NaSrP (P-62m, no. 189) | r2SCAN with spin–orbit coupling | undoped carriers of each sign (900 K): 1.2e+15 per cm³
Co2MnAl (Fm-3m) | r2SCAN | net moment: 1.0 μB per atom [lab value: net moment 1 μB/atom (at 4.2 K, by magnetometry, on a polycrystal)]